Calculated properties

Task: estimate the r2SCAN result for the (10-12) face of Cr₂GeC MAX phase.
Answer: work function 4.35 eV

Q: What does r2SCAN give for the (10-11) face of rhombohedral Y₃Pd₂ (R-3, rhombohedral)?
A: The work function is 3.19 eV.

Q: What does r2SCAN give for the (010) face of orthorhombic Ti₂NbGa (Cmcm, orthorhombic)?
A: The work function is 4.54 eV.

Task: estimate the r2SCAN result for the (010) face of monoclinic Li₂Ta₃N₅ (C2/m, monoclinic).
Answer: work function 2.72 eV

Q: What does RPBE give for the (11-22) surface of Pd5AgSn3 (P63/mcm)?
A: The work function is 4.33 eV.

Q: What does r2SCAN give for the (100) surface of MgCu4In (F-43m)?
A: The work function is 3.95 eV.

Q: What does r2SCAN give for the (10-10) face of hexagonal Cu₃Sn (P6₃/mmc, hexagonal)?
A: The work function is 4.49 eV.

Task: estimate the r²SCAN+rVV10 result for the (211) face of tetragonal Zr₂Sn (I4/mcm, tetragonal).
Answer: work function 4.17 eV

Q: What does r2SCAN give for the (211) face of cubic Mn₄Ir₇Ge₆ (Im-3m, cubic)?
A: The work function is 4.58 eV.

Q: What does r2SCAN give for the (221) surface of VPd3 (Pm-3m)?
A: The work function is 4.49 eV.

Q: What does PBEsol give for the (211) face of Heusler Ni₂TiGa (non-spin-polarized)?
A: The work function is 4.14 eV.

Task: estimate the r2SCAN result for the (114) face of tetragonal Sr₄Hg₃Sb (I4/mmm, tetragonal).
Answer: work function 2.84 eV

Task: estimate the r²SCAN+rVV10 result for the (111) face of tetragonal LaAgSb₂ (P4/nmm, tetragonal).
Answer: work function 3.91 eV

Q: What does r2SCAN give for the (110) face of tetragonal Mo₃P (I-42m, tetragonal)?
A: The work function is 4.06 eV.

Q: What does r2SCAN give for the (109) face of tetragonal Nb₄W₅ (I4/mmm, tetragonal)?
A: The work function is 4.67 eV.

Q: What does r2SCAN give for the (210) face of monoclinic Rh₂InTe (P2₁/c, monoclinic)?
A: The work function is 4.41 eV.

Task: estimate the r²SCAN+rVV10 result for the (0001) face of hexagonal Li₂CuAs (P6₃/mmc, hexagonal).
Answer: work function 1.80 eV

Task: estimate the r2SCAN result for the (114) surface of Lu2RhAl4Si2 (I4/mmm).
Answer: work function 4.35 eV

Q: What does r2SCAN give for the (100) face of orthorhombic HfVTc (Imma, orthorhombic)?
A: The work function is 3.92 eV.

Task: estimate the r2SCAN result for the (010) face of orthorhombic Ti₆MoRh₅ (Cmmm, orthorhombic).
Answer: work function 4.45 eV

Task: estimate the r2SCAN result for the (11-20) face of hexagonal LaAu₄Zn₆ (P-6m2, hexagonal).
Answer: work function 4.15 eV

Task: estimate the PBEsol result for the (11-2) face of monoclinic ScZr₅N₄ (C2/m, monoclinic).
Answer: work function 3.16 eV

Task: estimate the r2SCAN result for the (11-20) face of trigonal LaMg₆Ge₂ (P-3m1, trigonal).
Answer: work function 3.57 eV

Q: What does r²SCAN+rVV10 give for the (10-12) face of 2H-TaS₂?
A: The work function is 5.67 eV.
Experiment gives TaS2 (P63/mmc) a work function of 5.6 eV.

Q: What does r2SCAN give for the (111) face of tetragonal Zr₂NbGe₂ (P4/mbm, tetragonal)?
A: The work function is 4.11 eV.

Q: What does r2SCAN give for the (011) surface of Hf3HgN (Cmcm)?
A: The work function is 3.75 eV.

Task: estimate the r2SCAN result for the (116) face of tetragonal PrCo₂Ge₂ (I4/mmm, tetragonal) (non-spin-polarized).
Answer: work function 3.79 eV

Task: estimate the r2SCAN result for the (11-1) face of monoclinic Ta₂Ni₇ (C2/m, monoclinic) (non-spin-polarized).
Answer: work function 4.51 eV

Task: estimate the RPBE result for the (10-10) surface of CeCo3Cu2 (P6/mmm).
Answer: work function 3.11 eV

Task: estimate the r²SCAN+rVV10 result for the (001) face of orthorhombic Ti₄CN₂ (Cmcm, orthorhombic).
Answer: work function 3.77 eV

Task: estimate the r²SCAN+rVV10 result for the (102) face of tetragonal PrAuSb₂ (P4/nmm, tetragonal).
Answer: work function 4.04 eV

Task: estimate the r2SCAN result for the (100) face of tetragonal Y₂GeS (I4₁/amd, tetragonal).
Answer: work function 3.64 eV